[r2SCAN+SOC] orthorhombic Cs2La2ZnCdTe6 [Amm2]: harmonic mean of the directional hole effective masses = 0.495 mₑ
[DFT (r2SCAN)] Ca3SrNb2O9 [P-3m1]: minimum optical phonon frequency ω_min at the Γ point (imaginary modes negative) = -233.3 cm-1
[r2SCAN+D3(BJ)] alpha-Bi2SeO5, biaxial ε∥ = +1.6%, (100) plane (remark: without LO-TO splitting): highest-frequency Γ mode without LO–TO splitting = 816 cm-1
[DFT (PBEsol)] tetragonal TaPtZn2 [P4mm]: C13 = 136.6 GPa, C33 = 189.4 GPa, C44 = 111.7 GPa, direction-averaged Drude plasma frequency = 4.580 eV, Drude ħω_p (ab-plane component) = 4.585 eV, c-axis unscreened plasma energy = 4.570 eV
[hybrid DFT (HSE06)] TiNbMo4 [F-43m]: bulk modulus = 232 GPa
[DFT (PBEsol)] Zn5Se2S2Te [Imm2]: isotropic aggregate VP = 4.552 km s⁻¹, transverse sound velocity vt of the polycrystalline aggregate = 2.414 km s⁻¹, ΘD (elastic) = 286.6 K
[DFT (PBEsol)] Mg2CdZnO4 [P-4m2], +1% uniaxial strain along [001], other dimensions held: minimum optical phonon frequency ω_min at the Γ point (imaginary modes negative) = 76.48 cm-1
[DFT (r2SCAN)] trigonal ScPbIO6 [P312]: mean atomic volume = 15 Å3/atom
[HSEsol+SOC] trigonal Sc3Zn2Ga [P-3m1], biaxial ε∥ = -1.6%, (0001) plane: mean atomic volume = 18 Å3/atom
[HISS] monoclinic LaScInN3 [P2/m], cell parameters taken from YScInN3: calculated minimum direct band gap = 1.605 eV
[DFT (PBEsol)] monoclinic Li4Ba2Ca2Sb3As [Cm] (remark: doubtful: it relaxed to a cell whose proportions differ from the given one's by over 8%): harmonic mean of the directional hole effective masses = 0.164 mₑ, modulus of rigidity (Hill average) = 29.44 GPa, VRH Young's modulus = 70.12 GPa, ω_max(Γ) of the simulation cell = 396.1 cm-1, E_mix (ref. Li2BaCaAs2 and Li2BaCaSb2, both P-3m1) = 10.02 meV per atom, Voigt-Reuss-Hill Poisson ratio ν_VRH = 0.191
[hybrid DFT (HSE06)] trigonal Mg3Mn2HgTe6 [P3m1] (remark: not the ground state): density ρ = 4.713 g cm⁻³, mean nearest-neighbour distance = 2.791 Å, unit-cell parameter a = 4.579 Å, c-axis length = 22.30 Å, average distance from the Te site to its 4 nearest neighbors = 2.799 Å
[DFT (PBEsol)] orthorhombic Ti3Rh2NiGaAl2 [Amm2]: ΘD (elastic) = 460.9 K
[optB88-vdW] tetragonal AuIn4AlTe8 [P-42m], cell parameters taken from AgIn4AlTe8: calculated minimum direct band gap = 0.154 eV
[DFT (PBEsol)] tetragonal Mg2Zn3S4Se [I-4m2] (remark: doubtful: two programs disagree under PBEsol): minimum optical phonon frequency ω_min at the Γ point (imaginary modes negative) = 53.19 cm-1
[DFT-LDA] tetragonal strontium titanium trioxide: mean atomic volume = 11 Å3/atom [lab value: volume 11.84 Å³/atom (diffraction)]